Calculated properties

According to SevenNet-0 (machine-learned potential), a neutral Sc monovacancy (site 1 of 2) in Sc2BiAlO6 (space group R3) (pure-element reservoirs, 40-atom supercell) has a defect formation enthalpy ΔHf of 9.29 eV. At the PBE+D3(BJ) level, a neutral Pt monovacancy (next to 2 S and 4 Se) in SnPt3SSe7 (space group Pm) (supercell of 24 atoms) shows a N(E) within ~0.4 eV of EF of 0.333 states/eV per atom. At the rev-vdW-DF2 level, rhombohedral P (remark: doubtful: differences from other cells or methods may come from unequal k-meshes, smearings or other settings) shows an elastic stiffness c44 of 89.41 GPa. At the HSEsol level, HfCl4 (space group P2/c) shows a calculated Eg of 5.10 eV. According to PBEsol, CsRbPb2Sn2O7 (space group P3) has a formation energy of -1.48 eV/atom. According to r2SCAN+rVV10, a free-standing 2D crystal of ZrTeSe has an electron work function of 5.10 eV. According to PET-MAD-S 1.6 (machine-learned potential), VWN2 (space group P-6m2) has a shear modulus (VRH average) of 179.2 GPa, a Young's modulus (Voigt–Reuss–Hill average) of 449.8 GPa, an elastic stiffness c11 of 541.3 GPa, an elastic stiffness c12 of 199.4 GPa, an elastic stiffness c13 of 149.4 GPa and an elastic stiffness c33 of 678.0 GPa. At the PBE level, a (111)-cut slab of Au (thickness ~9 Å, Mo replacing the outermost Au atoms) (remark: doubtful) shows a N(E) within ~0.2 eV of EF of 0.754 states/eV per atom. According to LDA, WVS4 (space group P-6m2) (remark: doubtful: it includes the strain energy of another functional's geometry) has a formation energy of -1.14 eV/atom. According to PBEsol, Rb2CdI2Cl2 (space group I4/mmm) has an average volume per atom of 35.2 Å^3/atom. At the r2SCAN+rVV10 level, a free-standing 2D crystal of TaWS3Se (space group C2/m) (2 ML) shows an electron work function of 5.98 eV. At the rev-vdW-DF2 level, a free-standing 2D crystal of GeC (space group P63/mmc) (3 ML) shows an ionization potential (IP) of 5.11 eV. According to PBE, a (100) slab of tetragonal Bi2Pd (5.0 Å slab) has a N(E) within ~0.2 eV of EF of 0.578 states/eV per atom. According to RPBE, a (001) slab of NiSi (space group Pmmn) (4.7 Å slab) has a surface energy γ of 1.63 J/m2. According to r2SCAN, Ta2WMo2 (space group Fmmm) has a calculated Eg of 0.00 eV. According to r2SCAN+D3(BJ), a (10-10) slab of H4NF (space group P63mc) (7.5 Å slab) has an ionization potential (IP) of 7.07 eV. According to MACE-MPA-0 (machine-learned potential), In2AlGaP3As (space group Pmm2) has a formation energy of -0.35 eV/atom. According to r2SCAN, Cs2Pb2Br5Cl (space group I4/mmm) has a formation energy of -1.62 eV/atom. At the PBE+D3(BJ) level, a free-standing 2D crystal of Hf2ZrTi2S10 (space group C2) (1 layer thick) shows a formation energy of -1.47 eV/atom. According to PBE, cubic Sr2NiWO6 has an average volume per atom of 12.6 Å^3/atom. As measured, Sr2NiWO6 (I4/m) has a volume of 12.22 Å³/atom (diffraction). At the PBE level, a (11-20) slab of BePdF6 (space group R-3) (12.0 Å slab) shows an ionization potential (IP) of 9.27 eV. At the SCAN level, a (001)-cut slab of WNbSi4 (thickness ~12 Å, As replacing the outermost Si atoms) shows a N(E) within ~0.2 eV of EF of 0.425 states/eV per atom. At the r2SCAN level, a neutral Ga monovacancy (site 1 of 2) in Sc3InGa2N6 (space group P3m1) (supercell of 48 atoms) (remark: doubtful: the moment doesn't fit the electron count, so bands are partly filled on this k-mesh) shows a M_tot per cell of 2.375 Bohr magnetons and a largest single-site spin moment (m_max) of 0.500 Bohr magnetons. At the LDA level, Co2GaAl (space group P4/mmm) shows a N(E) within ~0.2 eV of EF of 0.535 states/eV per atom and a mean magnitude of the group velocity on the Fermi surface of 2.633 10⁵ m/s.